Simulation summary

orthorhombic BiInSeS2 [No. 62]
functional: vdW-DF-cx
total magnetic moment per atom: 0.00 μB per atom

cubic nickel germanide (NiGe) [No. 198]
functional: r2SCAN
total magnetic moment per atom: 0.00 μB per atom

orthorhombic HoCoGe [No. 62]
functional: r2SCAN
remark: 4f moments left out
total magnetic moment per atom: 0.00 μB per atom
experimental value: saturation moment per atom 2.833 μB (polycrystal, 5 K, SQUID magnetization at 5 T)

rhombohedral Ir3Se8 [No. 148]
functional: optB86b-vdW
total magnetic moment per atom: 0.00 μB per atom

orthorhombic osmium ditelluride (OsTe2) [No. 58]
functional: r2SCAN
total magnetic moment per atom: 0.00 μB per atom

monoclinic Ag2HgSiSeS3 [No. 8]
functional: r²SCAN+rVV10
total magnetic moment per atom: 0.00 μB per atom

monoclinic Hf4CO [No. 14]
functional: r2SCAN
total magnetic moment per atom: 0.00 μB per atom

monoclinic lutetium metaphosphate (LuP3O9) [No. 9]
functional: r²SCAN+rVV10
total magnetic moment per atom: 0.00 μB per atom

monoclinic ZnTiNb2O8 [No. 15]
functional: r2SCAN
total magnetic moment per atom: 0.00 μB per atom

MoTeSe [Cm]
functional: r²SCAN+rVV10
total magnetic moment per atom: 0.00 μB per atom

rhombohedral barium cyanamide
functional: r2SCAN
total magnetic moment per atom: 0.00 μB per atom

beta-lithium phosphate [No. 31]
functional: r²SCAN+rVV10
total magnetic moment per atom: 0.00 μB per atom

monoclinic Fe5Ga3Ge2 [No. 12]
functional: r2SCAN
total magnetic moment per atom: 0.00 μB per atom

cubic ReOs3 [No. 221]
functional: r2SCAN
total magnetic moment per atom: 0.00 μB per atom

CaSO4 [P6222]
functional: r²SCAN+rVV10
total magnetic moment per atom: 0.00 μB per atom

orthorhombic Ba3(CO3)Cl4 [No. 62]
functional: r2SCAN
total magnetic moment per atom: 0.00 μB per atom

trigonal Sb3Se2S [No. 164]
functional: vdW-DF-cx
total magnetic moment per atom: 0.00 μB per atom

hexagonal BiSc4Te3 [No. 187]
functional: r²SCAN+rVV10
total magnetic moment per atom: 0.00 μB per atom

tetragonal SrHg2In2 [No. 139]
functional: r2SCAN
total magnetic moment per atom: 0.00 μB per atom

tetragonal Zr2MoSi2 [No. 127]
functional: r2SCAN
total magnetic moment per atom: 0.00 μB per atom

Th6Mn23-type Lu6Fe23
functional: r2SCAN
total magnetic moment per atom: 1.87 μB per atom

cubic Sc4Ni7Si6 [No. 229]
functional: r2SCAN
total magnetic moment per atom: 0.00 μB per atom

Bi2Se [P-3m1]
functional: r²SCAN+D4
total magnetic moment per atom: 0.00 μB per atom

tetragonal Zn3BeSe4 [No. 121]
functional: HSE06
total magnetic moment per atom: 0.00 μB per atom